Computed values

crystal; symmetry; experimental value; functional; average volume per atom [A^3/atom]
CrCsCl2F; Cc; -; r2SCAN+U+rVV10; 24.2
Au2HgSiTe4; I-4; -; r2SCAN+rVV10; 31.4
rhombohedral double perovskite TaBiBa2O6; -; -; DFT-r2SCAN; 15.8
Au5Pt17Sr3; R3m; -; DFT-r2SCAN; 18.6
wurtzite ZnSe; P63mc; volume = 22.39 Å³/atom (diffraction); r2SCANh; 22.8
Re2VLiO6; R3; -; r2SCAN+U; 10.3
AuBiSCl2; Cmcm; -; r2SCAN+rVV10; 23.9
demicheleite-(Cl) (BiSCl); Pnma; volume = 25.79 Å³/atom (diffraction); vdW-DF3-opt2; 25.5